DFT results

| crystal | space group | system | observed | functional | remark | result |
|---|---|---|---|---|---|---|
| columbite-type MgV2O6 | Pbcn | interstitial Fe | - | r²SCAN | - | binding energy of an extra iron atom to the host lattice 0.08 eV; lattice volume expansion due to a single iron interstitial 10.3 Å3; net cell magnetic moment change ΔM for one added Fe atom 4 μ_B |
| BaCu2O2 | I4_1/amd | - | volume 16.48 Å³/atom (diffraction) | r²SCAN | - | atomic volume 16 Å3/atom |
| Hf7NbO16 | P1 | - | - | HSE | - | calculated energy gap 1.8 eV |
| Ba2Sc2O5 | Ima2 | ion: Cu, by: interstitial, directions: 1 | - | r2SCAN (on a learned potential's structures, which DFT didn't relax again where its forces were small, with any size correction from that potential's own relaxations) | here with no correction for the supercell's size | interstitial Cu migration barrier along the lowest-energy path 0.923 eV |
| Ti4Ga3Ge5 | I-4m2 | - | - | r²SCAN | - | ΔHf -0.4 eV atom⁻¹ |
| Al2S3 | R-3m | - | - | vdW-DF-cx | - | sliding energy barrier 1.75 meV Å⁻²; interlayer sliding barrier (at the harder gap if there are two) 1.75 meV Å⁻² |
| Mg3NiGa3(20-1) surface | C2/m | spin polarisation off | - | r²SCAN | - | E_vac − EF 3.8 eV |
| Sr16MnV7O32 | C2/m | - | - | r2SCAN+U | the magnetic order is undecided | max. atomic moment 3.30 μ_B; magnetic polarization J 0.16 T; energy of the lowest non-ferromagnetic order relative to the ferromagnetic state 0.0 meV per magnetic atom |
| K4HfSe4 | P4_2/nmc | neutral Se vacancy defect, Se-rich chemical potentials | - | r2SCAN+rVV10 | - | formation energy E_f 4.7 eV |
| Ag12Zn12In11IrSe36 | P1 | - | - | r2SCAN+rVV10 | - | ΔHf -0.5 eV atom⁻¹ |
| PuPt5 | P6/mmm | (10-10) surface | - | the study of a molecule's splitting in DFT (r2SCAN, on a path from the gas that only a learned potential relaxed) | on the PuPt side of (10−10) | dissociative adsorption barrier of gas-phase H2S (r2SCAN) 0.00 eV |
| Fe8Ga | I4/mmm | (110) surface | - | BEEF-vdW, on RPBE's structures | - | ΔE_ads of O* (DFT, BEEF-vdW) -0.84 eV |
| KNa2GdI6 | C2 | - | - | r2SCAN+U, at the ground state's structure | - | estimated energy separation from the Ce³⁺ 5d state to the conduction band minimum 0.68 eV |
| MgBeTe2(102) surface | I-42d | - | - | r²SCAN | on (102), next to Be and Te, at a higher saddle than the lowest, with the bond at 1.33 Å | r2SCAN transition-state energy for H2 dissociation 1.27 eV |
| Rh7Ge | Fm-3m | - | - | r²SCAN | - | elongation of the crystal's equilibrium form 1; Wulff shape flatness 1; proportion of the equilibrium particle surface occupied by the dominant facet type 64 %; Wulff-averaged surface energy 2.07 J/m^2; formation energy at a particle size of 5 nm 0.090 eV atom⁻¹; Wulff crystal sphericity 0.93 |
| Mg2TeO5(110) surface | Cmcm | - | - | r²SCAN | - | surface energy σ 0.8 J/m^2 |